crystal; symmetry; case; experimental value; theory; remark; result
α-Sn; Fd-3m; -; "Debye temperature 210 K (gray, calorimetric, low-temperature limit); Sn (I41/amd): longitudinal speed of sound 3380 m/s (293 K), transverse speed of sound 1.67 km/s (298 K); Sn (tetragonal, I41/amd): Poisson's ratio 0.33 (298 K)"; r2SCAN meta-GGA; -; "ν_H 0.256; aggregate compressional wave velocity V_P 3.727 km/s; aggregate shear-wave velocity V_S 2.134 km/s; Θ_D (elastic) 215.1 K"
W3MoSi8; P2/m; -; -; PET-OMat-S (machine-learned potential); -; bulk modulus B_0 212 GPa
SrB6; Pm-3m; -; -; DFT (PBEsol); -; mean atomic volume 10.4 Å3/atom
ordered Ga0.5Al0.5As; P3m1; -; -; DFT (PBEsol); -; calculated E_g (direct) 0.756 eV
(001)-oriented rock-salt HfN surface; -; 15.9 Å thick; -; DFT (PBE); -; surface energy γ 1.48 J m⁻²
ordered Ga0.8Al0.2As; Cm; -; -; DFT (PBEsol); doubtful: it relaxed to a cell whose proportions differ from the given one's by over 8%; electron band mass 0.04 m₀
(10-10)-oriented YF3 surface; P-3m1; 6.8 Å thick; -; DFT (PBE); -; electron affinity (EA) 1.52 eV
HgIn2Se4; C2; -; HgIn2Se4 (I-4): volume 28.00 Å³/atom (diffraction); DFT (PBEsol); -; mean atomic volume 28.3 Å3/atom
(010)-oriented ordered Mg0.25Zn0.75O surface; Amm2; 7.9 Å thick; -; PBE+D3(BJ); -; electron affinity (EA) 5.79 eV
KLiZnS2; I-4m2; (100) surface, 3.9 Å film; -; MS2; -; calculated E_gap 3.03 eV
SnCa3Hf4O12; Im-3; -; -; DFT (PBE); doubtful; hole effective mass (harmonic mean over directions) 4.535 m₀
HfMoN2; P-6m2; (11-20) surface, 8.9 Å film; -; DFT (PBEsol); -; surface energy γ 1.70 J m⁻²
brookite TiO2; Pbca; (010) surface, 13.8 Å film; TiO2 (anatase, I41/amd): ionisation energy 7.3 eV (valence band maximum relative to vacuum); r2SCAN meta-GGA; -; VBM depth below vacuum 8.16 eV
LaTeO; Cmce; -; -; DFT (PBE); doubtful; DOS within ~0.4 eV of E_F 0.147 states/eV per atom
(110)-oriented zinc-blende ZnTe surface; -; 12.9 Å thick; surface energy 0.56 J/m² ((110) face, fracture energy, fracture experiments); DFT (PBE); doubtful: it includes the strain energy of another functional's geometry; surface energy γ 0.23 J m⁻²
(10-10)-oriented Sc2GaN3 surface; P-3m1; 5.4 Å thick; -; DFT (PBEsol); -; calculated E_gap 1.96 eV
Al2B4P5N; C222; -; -; MACE-MPA-0 (machine-learned potential); -; mean atomic volume 13.0 Å3/atom
β-PbO; Pbcm; sheet, 1 layer; -; GLLB-SC; -; electron band mass 0.44 m₀
Mg2Mo3O8; P63mc; N substituting for O (next to 1 Mg and 3 Mo), 1 in 16; -; DFT (PBEsol); doubtful: the cell's symmetry or starting geometry may have kept it from a lower structure; DOS within ~0.4 eV of E_F 0.213 states/eV per atom
ordered In0.75Ga0.25Se; Cm; 2D slab, 1L nanosheet; -; HSE06@PBE; doubtful; electron affinity (EA) 4.03 eV
ordered Mg0.5Zn0.5Se; P3m1; Zn-site Cu (Cu_Zn), site fraction 1/9; -; DFT (PBE); -; ΔE_sub 1.79 eV
Ta3VO10; Pm; Cl substituting for O (site 3 of 10), 10% Cl; -; DFT (PBE); -; "calculated widest band gap in the vicinity of the Fermi level 0.748 eV; calculated gap between the highest occupied and lowest unoccupied levels 0.000 eV"
ordered InS0.5Se0.5; Cm; -; -; PBE+D3(BJ); -; average bond length from S to its 3 closest atoms 2.546 Å
CdNiCl4; C2/m; 2D slab, 2 ML; -; rVV10; -; "mean distance to the closest neighbouring atom 2.482 Å; vertical height h between the lowest and highest atoms 8.607 Å; avg. interlayer spacing 5.733 Å"